Computed values

layered LiCoO2 (space group R-3m), +1.2% (0001) biaxial strain
functional: GLLB-SC
computed VBM–CBM gap: 2.47 eV

CdTe, uniaxial strain ∥ [110]: +2.4%
functional: PBEsol+D3
computed VBM–CBM gap: 0.78 eV
experimental value: unstrained CdTe (zinc blende, F-43m): band gap = 1.5 eV

Ba2GeO4 (space group I4/mmm)
functional: HSE06@PBE
computed VBM–CBM gap: 4.04 eV

Ti3NbN4 (space group Pm-3m)
functional: DFT (LDA)
computed VBM–CBM gap: 0.00 eV

LuPdSb (space group F-43m), keeping the LuNiSb lattice
functional: DFT-PBEsol
computed VBM–CBM gap: 0.22 eV

CuAu-ordered Ga0.5Al0.5N, +1% (001) biaxial strain
functional: DFT-PBE
computed VBM–CBM gap: 2.87 eV

ordered AlP0.5Sb0.5 (space group P-4m2), uniaxial strain ∥ [001]: -0.75%
functional: DFT (LDA)
computed VBM–CBM gap: 0.52 eV

antifluorite Li2Se (space group Fm-3m)
functional: GW (G0W0 from PBEsol)
computed VBM–CBM gap: 4.34 eV

GaBP2 (space group P3m1)
functional: DFT-PBE
computed VBM–CBM gap: 0.32 eV

In2GaP2As (space group I-4m2)
functional: DFT (LDA)
computed VBM–CBM gap: 0.41 eV

vacancy-ordered double perovskite Cs2SnCl6, +1% (001) biaxial strain
functional: HSE06@PBE
computed VBM–CBM gap: 4.03 eV
experimental value: unstrained Cs2SnCl6 (cubic vacancy-ordered perovskite, Fm-3m): optical gap = 4.4 eV (powder, optical absorption)

NiCuRu (space group P3m1)
functional: DFT (LDA)
computed VBM–CBM gap: 0.00 eV

AlB2-type MgB2 (space group P6/mmm), -2.4% biaxial strain in (11-20), no Poisson relaxation
functional: DFT-PBEsol
computed VBM–CBM gap: 0.00 eV
experimental value: unstrained MgB2 (P6/mmm): band gap = 0 eV (a metal, no gap)

Sr3SnTe4 (space group Pm-3m)
functional: PBE0
computed VBM–CBM gap: 1.39 eV

α-Li3Sb
functional: HSE06@PBE
computed VBM–CBM gap: 0.95 eV
experimental value: band gap = 1.0 eV (hexagonal, n-type)

SrGaSiH (space group P3m1)
functional: GW (G0W0 from PBEsol)
computed VBM–CBM gap: 0.71 eV